* TiWS$_3$Te (P3m1): PBE+D3(BJ) computed band gap 0.00 eV
* Ag$_2$S (Pn-3m): DFT-PBEsol formation energy 0.03 eV per atom; vs lab value: Ag2S (α): formation enthalpy -32.59 kJ/mol (298.15 K)
* SrMg$_2$N$_2$ (P4mm): DFT-PBEsol shear modulus (Hill average) 30.40 GPa, Young's modulus (Hill average) 80.64 GPa, elastic constant C11 181.5 GPa, elastic constant C12 14.18 GPa, elastic constant C13 39.55 GPa
* CuCrO2 (R-3m): WC (remark: not the ground state) volume 10.7 Å³ per atom; vs lab value: volume 10.91 Å³/atom (diffraction)
* LiNiO2 (P-4m2): DFT-PBEsol density 4.149 g/cm³, mean distance to the nearest neighbour 1.846 Å, lattice constant a 2.718 Å, lattice constant c 10.58 Å, mean distance from the Li site to its 4 nearest neighbours 1.963 Å; vs lab value: LiNiO2 (rhombohedral CsCl2I type, R-3m): density 4.81 g/cm³
* Hf$_2$TaMoSi$_4$ (Pmm2): SevenNet-l3i5 (machine-learned potential) (remark: doubtful: it relaxed to a cell whose proportions differ from the given one's by over 8%) bulk modulus 144 GPa
* Hf$_2$WMo$_2$C$_5$ (R-3m), biaxially strained by -3% in the (0001) plane: DFT-PBEsol density of states within about 0.2 eV of the Fermi level 0.473 states/eV per atom, energy relative to the unstrained cell 32.37 meV/atom, mean in-plane stress, positive in tension -14.69 GPa
* AlNO4 (I-4): PET-OMat-S (machine-learned potential) volume 11.4 Å³ per atom
* MgSn$_3$Cd$_2$O$_6$ (P4mm), P = 3 GPa: DFT (LDA) computed smallest direct gap 0.844 eV
* cubic LaAlO3 (Pm-3m), +4.5% biaxial strain in the (111) plane, other dimensions held: PBE+D3(BJ) hole mass (harmonic mean over directions) 0.966 m_e, energy relative to the unstrained cell 61.41 meV/atom, mean in-plane stress, positive in tension 18.39 GPa
* Al$_2$AsSb (R3m): PW91 computed band gap 0.37 eV
* MgZn$_4$O$_5$ (Imm2), uniaxial strain ∥ [010]: +1.2%: DFT-r2SCAN energy relative to the unstrained cell 0.544 meV/atom, uniaxial stress, positive in tension 1.258 GPa